First-principles data

With GGA-PBEsol, we obtain for Al2CS in R3m a cell length a of 3.437 Å and a c of 18.04 Å.
Calculations on a substitutional Sb impurity at the W site (next to 6 Se) in ordered W$_{0.5}$Mo$_{0.5}$SeTe in P3m1 (16.7% Sb doping) with DFT-LDA (remark: doubtful) yield a total magnetization of the cell of 0.020 μ_B and a highest spin moment of any atom of 0.006 μ_B.
Calculations on the (10$\bar{1}$0) facet of Mo$_{2}$Nb in P$\bar{3}$m1 (thickness t = 11.6 Å) with WC yield a work function φ of 4.07 eV.
Calculations on the (11$\bar{2}$0) facet of AgIn$_{3}$Ni in P3m1 (thickness t = 9.3 Å) with GGA-PBE yield a DOS within ~0.2 eV of E$_{F}$ of 0.471 states/eV per atom.
With GGA-PBEsol, we obtain for zincblende CdSe in F$\bar{4}$3m a mean atomic volume of 28.2 Å³/atom. As measured, CdSe (P63mc) has a volume of 28.05 Å³/atom (diffraction).
Calculations on ordered In$_{0.8}$Ga$_{0.2}$P$_{0.6}$Sb$_{0.4}$ in R3m with PET-MAD-S 1.6 (machine-learned potential) (remark: without LO-TO splitting) yield a highest-frequency Γ mode without LO–TO splitting of 324 cm-1.
With DFT-LDA, we obtain for a sheet of CaHBr in P4/nmm (1 layer) a cleavage energy E$_{cl}$ of 0.20 J/m².
Calculations on the (11$\bar{2}$0) facet of ordered Si$_{1.5}$Sn$_{0.5}$C in P3m1 (thickness t = 7.0 Å) with GGA-PBE yield a DOS within ~0.2 eV of E$_{F}$ of 0.178 states/eV per atom.
Calculations on the (11$\bar{2}$0) facet of CuLuS$_{2}$ in P3m1 (thickness t = 7.6 Å) with GGA-PBEsol yield an E$_{vac}$ − E$_{CBM}$ of 3.05 eV.
With GGA-PBEsol, we obtain for GeSi$_{5}$W$_{3}$ in Cm a heat of formation of -0.36 eV/atom.
Calculations on the (100) facet of As$_{2}$Ba$_{3}$La in Immm (thickness t = 7.0 Å) with GGA-PBEsol yield a computed energy band gap of 0.00 eV.
With GGA-PBEsol, we obtain for the (001) facet of CoCrSi$_{2}$ in P2$_{1}$ (thickness t = 4.5 Å) a DOS within ~0.2 eV of E$_{F}$ of 0.741 states/eV per atom, a spin polarization near the Fermi level of -29.89 % and a highest spin moment of any atom of 2.318 μ_B.